Calculated properties

At the DFT (PBEsol) level, Mg2AgGaS4 (I-42m, tetragonal) shows a C33 of 75.15 GPa, a C44 of 26.65 GPa, a Voigt-Reuss-Hill Poisson ratio ν_VRH of 0.362, a longitudinal sound speed in the polycrystalline material of 5.159 km s⁻¹, a v_t (polycrystal) of 2.401 km s⁻¹ and a Debye temperature Θ_D from the average sound velocity of 288.6 K. According to HSE06 hybrid DFT, Nb substituting for Zr (site 3 of 3) in HfZr5In6 (Immm) (1 in 15) has a density of electronic states g(E) within roughly 0.4 eV on either side of the Fermi level of 0.474 states/eV per atom. At the DFT (PBEsol) level, KHBr2 (P63/mmc, hexagonal) shows an electron effective mass m* of 0.43 mₑ. At the HSE12s level, K2Ni3S4 (Fddd, orthorhombic) shows a theoretical lowest direct bandgap of 2.988 eV. According to HSE06 hybrid DFT, a (010)-oriented surface of Hg2Zn3S4Se (Cm, monoclinic) (5.9 Å film) has a surface formation energy of 0.3 J m-2. At the r2SCAN+D3(BJ) level, a sheet of HfZrSSe3 (Cm, monoclinic) (1 layer) shows an E_vac − E_CBM of 5.1 eV. According to optB86b-vdW, neutral Pt_Ga in CaPtGa (P-6m2, hexagonal) (36-atom cell, from the pure elements) (remark: doubtful: it includes the strain energy of another functional's geometry) has a formation energy E_f of 0.2 eV. At the PET-OMAD-S (machine-learned potential) level, Sr2Pt2GaAl (Ibam, orthorhombic) shows a ΔE_f of -0.8 eV/atom. According to HSE06 hybrid DFT, the (100) surface of BaPt4Si4 (I4/m) (8.4 Å film) has a work function of 4.1 eV. According to HSE06+D3(BJ), Al2Se2S3 (C2/m) has a theoretical energy gap of 1.9 eV. According to r2SCAN+SOC, a (110)-oriented surface of Hf3Zr2C2N3 (I4mm, tetragonal) (9.1 Å film) (remark: doubtful: it includes the strain energy of another functional's geometry) has a surface formation energy of 1.6 J m-2. According to DFT (PBEsol), MgHgSe2 (I-42d, tetragonal) has a volume of 27 Å³/atom. According to MACE-MPA-0 (machine-learned potential), MgNi2Si2 (I4/mmm, tetragonal) has a minimum optical phonon frequency ω_min at the Γ point (imaginary modes negative) of 125.5 cm⁻¹. According to HSE06 hybrid DFT, the (100) surface of CdSnZn2Te4 (C2/m) (20.5 Å film) (remark: doubtful: it includes the strain energy of another functional's geometry) has a surface formation energy of 0.2 J m-2. According to HSE06 hybrid DFT, Sb_Cu in Cu3Sn (P63/mmc, hexagonal) (1 in 18) has a density of electronic states g(E) within roughly 0.4 eV on either side of the Fermi level of 0.216 states/eV per atom. According to LAK, MoO3-II (P21/m, monoclinic) has a theoretical maximum gap around the Fermi energy of 2.434 eV and a theoretical highest occupied to lowest unoccupied eigenvalue gap of 2.434 eV. In experiments on MoO3 (orthorhombic alpha-MoO3, Pnma), the band gap is 3.2 eV.